Calculated properties

When KCo2Se2 (I4/mmm) is calculated with r2SCAN+rVV10 (remark: the magnetic order is undecided), the largest atomic moment is 2.21 μB, the magnetisation is 0.00 T, the size of the spin polarisation at Fermi level is 0.0 % and the lead of parallel spins over the best other order is -2 meV per magnetic atom. Experiment gives it an ordered moment of 0.72 μB (single crystal, for Co, SQUID-VSM magnetisation). When Li9Al4Sn5 (P-3m1) is calculated with r2SCAN, for the best-conducting or the mean polarisation (remark: above a zero of ε1 at 0.86 eV that is too damped to count), the energy of the lowest plasmon for the best-conducting or the mean polarisation is 13.10 eV. When As2P2Si2W (R3m) is calculated with HSE06, the calculated band gap is 0.54 eV. We ran vdW-DF-cx on In2S2Ta (R-3m) and found that its volume is 21.6 Å³ per atom. When AcCu2Si2 (I4/mmm) is calculated with r2SCAN+rVV10, the volume is 18.0 Å³ per atom. When hydrogen chloride (P63/m) is calculated with r2SCAN+D4, the formation energy is -0.60 eV per atom. We ran r2SCAN on H4PdSr2 (I4/mmm) and found that its volume is 15.0 Å³ per atom. When CaHgNa2 (P4mm) is calculated with r2SCAN+rVV10, from the Fermi surface, the mean plasma frequency is 4.33 eV. When lead scandium antimonate (R3) (temperature: 300, carriers: holes, doping: 19) is calculated with r2SCAN, the share of polar phonons in the pure crystal's scattering of holes at 300 K is 89 %, the rate at which polar phonons scatter holes in the pure crystal at 300 K is 145.3 per ps, the holes' deformation potential is 1.6 eV, the electronic permittivity, as AMSET was given it is 5.4, the static permittivity, as AMSET was given it is 108.0 and the polar phonon's effective energy is 45 meV. When Na2SnTeO6 (P21/c) is calculated with r2SCAN, the volume is 11.4 Å³ per atom. Experiment gives it a volume of 11.35 Å³/atom (diffraction). We ran r2SCAN+rVV10 on LiSn (Pm-3m) and found that its density is 5.28 g/cm³, its cohesive energy is 2.87 eV/atom and its states at Fermi level is 0.295 per eV per atom. We ran r2SCAN on Ca3O9TiZr2 (Pnma) and found that its magnetic moment is 0.00 μB per atom. We ran r2SCAN on Na2H(OH) (Cm) and found that its shear modulus is 21.6 GPa and its Young's modulus is 52.4 GPa. We ran r2SCAN+rVV10 on ZnAu2Cl4 (P42/nnm) and found that its density is 5.69 g/cm³, its energy above competing phases is 94 meV/atom and its cohesive energy is 2.78 eV/atom. When ScOI (C2/m) is calculated with r2SCAN+D4, the volume is 22.5 Å³ per atom. We ran PBEsol with the coupling to phonons on B3BeZr2 (Pmm2) and found that its Sommerfeld coefficient γ is 5.02 mJ/(mol K²). When Sn5SiO4(PO4)2 (P21) is calculated with HSE06, the calculated least direct gap is 4.02 eV. When B2Co3Lu (P6/mmm) is calculated with r2SCAN+rVV10, from the Fermi surface, the mean plasma frequency is 3.52 eV. We ran r2SCAN+rVV10 on Ca3H2O4 (R-3m) and found that its volume is 11.8 Å³ per atom. When KLaGeSe4 (P21) is calculated with r2SCAN+rVV10, the density is 4.57 g/cm³, the energy above competing phases is -28 meV/atom and the cohesive energy is 4.24 eV/atom. We ran r2SCAN+rVV10 on TlCrSn2Se6 (C2/m) and found that its electron effective mass is 0.45 electron masses. We ran r2SCAN on CoGe2La (Cmcm) (element: Co) and found that its mean screening shift of Co 2p3/2 is -0.22 eV. When AlBrS (Pca21) is calculated with r2SCAN+rVV10, the highest vibration at Γ, without the longitudinal shift is 472 cm⁻¹, the strongest Raman line between 120 and 400 cm⁻¹ is 203 cm⁻¹, the scattering efficiency of the strongest Raman line between 120 and 400 cm⁻¹ is 267.8 10⁻⁹ per cm and steradian, the scattering efficiency of all the Raman lines between 120 and 400 cm⁻¹, longitudinal ones aside is 385.0 10⁻⁹ per cm and steradian and the share of the strongest Raman line between 120 and 400 cm⁻¹ in the spectrum's area is 33 %. When K2O4ScY (P2/m) is calculated with r2SCAN, the volume is 14.8 Å³ per atom.